We ran mBEEF on K2TiH5 [P4/mmm] (remark: doubtful: it includes the strain energy of another functional's geometry) and found that its formation enthalpy is -0.20 eV/atom. We ran MN15-L on ZrNbN2 (zirconium niobium nitride) [Pmmn] and found that its average DOS within approximately ±0.2 eV of the Fermi level is 0.392 states/eV per atom. We ran HSE06 hybrid DFT on Na3LiCl3Br [P4/mmm] (remark: doubtful: it includes the strain energy of another functional's geometry) and found that its energy of mixing ΔE_mix (reference states: Li4Cl3Br and Na4Cl3Br, both in space group Pm-3m) is 20.67 meV per atom. When Ba3PbTa2O9 (barium lead tantalum oxide) [P-3m1] is calculated with GGA-PBEsol, the formation enthalpy is -2.78 eV/atom. When the V-Co-Al compound VCo3Al2 [P4/mmm] is calculated with GGA-PBEsol, the a-axis lattice constant is 2.821 Å, the c-axis length is 8.621 Å, the density is 6.818 g/cc, the avg. NN distance r_NN is 2.443 Å, the distance from cobalt to the closest atom in its first coordination shell is 2.438 Å and the first-shell Co bond distance (max.) is 2.909 Å. When MgCd2HgSe4 (magnesium cadmium mercury selenide) [Amm2] is calculated with GGA-PBEsol, the bulk modulus B_0 is 50 GPa. When ScAlN2 (scandium aluminum nitride) [Cm] (on the lattice of ScGaN2) is calculated with HSE06+BSE, the n at 589 nm including e–h interaction is 2.452. When MgCdZnS3 [R3m] (+2% uniaxial strain along [11-20], other dimensions held) is calculated with r2SCAN meta-GGA, the avg. NN distance r_NN is 2.422 Å, the distance from cadmium to the closest atom in its first coordination shell is 2.521 Å and the first-shell Cd bond distance (max.) is 2.553 Å. We ran GGA-PBEsol on YAlSi (yttrium aluminum silicide) [P-6m2] (remark: doubtful) and found that its phonon-limited in-plane resistivity ρ_ab at 300 K is 23.43 μΩ cm, its 300 K lattice-scattering resistivity along c is 25.89 μΩ cm, its electron-phonon interaction constant lambda is 0.108 and its mean free path of electrons at 300 K is 26.11 nm. When CuNbO3 (copper niobium oxide) [C2/m] (+2.4% biaxial strain in the (001) plane) is calculated with GGA-PBEsol, the strain-induced change in total energy is 4.519 meV per atom and the mean in-plane stress (negative in compression) is 2.230 GPa. We ran r2SCAN meta-GGA on La2Br4ICl [Amm2] and found that its first-shell Cl bond distance (max.) is 2.823 Å. We ran r2SCAN meta-GGA on Y3Sc2Al2N7 (yttrium scandium aluminum nitride) [I4/mmm] and found that its hole effective mass (harmonic mean over directions) is 0.373 m0. We ran DFT-LDA on the Ca-Y-Au-Ag compound CaYAuAg [F-43m] and found that its V/N is 21.8 Å3/atom. When V2S3 (vanadium sulfide) [R-3c] (at 6 GPa) is calculated with r2SCAN meta-GGA, the average DOS within approximately ±0.2 eV of the Fermi level is 0.496 states/eV per atom. When Rb2TaNbO6 (rubidium tantalum niobium oxide) [Imm2] (on the lattice of K2TaNbO6) is calculated with GGA-PBEsol, the lowest zone-center optical phonon frequency (negative if imaginary) is 17.52 cm⁻¹, the average electronic part of the relative permittivity is 5.825 and the static refractive index n(0) averaged over directions is 2.413. We ran HSE06 hybrid DFT on 2H-CuAlO2 and found that its computed band gap E_g is 3.53 eV. When SrCaSb [I4/mmm] (at 8 GPa) is calculated with vdW-DF-C09 (remark: without LO-TO splitting), the highest-frequency Γ mode without LO–TO splitting is 249 cm⁻¹. When the Ba-Ca compound Ba3Ca [P-6m2] is calculated with r2SCAN meta-GGA, the lowest zone-center optical phonon frequency (negative if imaginary) is 12.37 cm⁻¹. We ran GGA-PBEsol on PbGeSi3 [R3m] (on the lattice of SnGeSi3) and found that its computed band gap E_g is 0.00 eV. We ran WC on CaCo2SiGe [I4mm] and found that its average DOS within approximately ±0.2 eV of the Fermi level is 0.438 states/eV per atom. When Al2S3 (aluminum sulfide) [C2/m] is calculated with optB88-vdW, the V/N is 18.2 Å3/atom. We ran SevenNet-0 (machine-learned potential) on CuCd2InS4 (copper cadmium indium sulfide) [I-42m] (remark: without LO-TO splitting) and found that its highest-frequency Γ mode without LO–TO splitting is 273 cm⁻¹. We ran GGA-PBEsol on WC-type NbN [P-6m2] (+1.5% shear strain between [11-20] and [1-100]) and found that its avg. NN distance r_NN is 2.211 Å, its distance from nitrogen to the closest atom in its first coordination shell is 2.211 Å and its first-shell N bond distance (max.) is 2.222 Å. When Al6P4AsSb [P3m1] is calculated with PET-OMAD-S (machine-learned potential), the V/N is 22.1 Å3/atom. When SrCdAsI [R-3m] (on the lattice of SrZnAsI) is calculated with HISS, the computed band gap E_g is 2.34 eV. When CaMgAgY [F-43m] (+3.6% uniaxial strain along [110]) is calculated with DFT-LDA, the average DOS within approximately ±0.2 eV of the Fermi level is 0.782 states/eV per atom and the average v_F is 3.936 10⁵ m/s. When W [Pm-3n] (+2.4% biaxial strain in the (110) plane) is calculated with MS2, the average DOS within approximately ±0.2 eV of the Fermi level is 0.326 states/eV per atom. When Si5C [P3m1] (-0.8% biaxial strain in the (0001) plane) is calculated with r2SCAN meta-GGA, the a-axis lattice constant is 3.569 Å, the c-axis length is 9.006 Å, the density is 2.548 g/cc, the avg. NN distance r_NN is 2.123 Å, the distance from silicon to the closest atom in its first coordination shell is 1.914 Å and the first-shell Si bond distance (max.) is 2.341 Å. When D019 Ti3Sn is calculated with HSE06 hybrid DFT, the lowest zone-center optical phonon frequency (negative if imaginary) is 97.75 cm⁻¹. When LaCuHfS4 (lanthanum copper hafnium sulfide) [Imma] is calculated with GGA-PBEsol, the V/N is 22.4 Å3/atom. When Sc2O2S [P-3m1] is calculated with HSE06 hybrid DFT, the computed band gap E_g is 3.25 eV. We ran PET-MAD-S 1.6+D3(BJ) (machine-learned potential) on Cl [R-3m] and found that its V/N is 27.8 Å3/atom. Experiment gives Cl (Cmce) a volume of 29.12 Å³/atom (160 K, diffraction).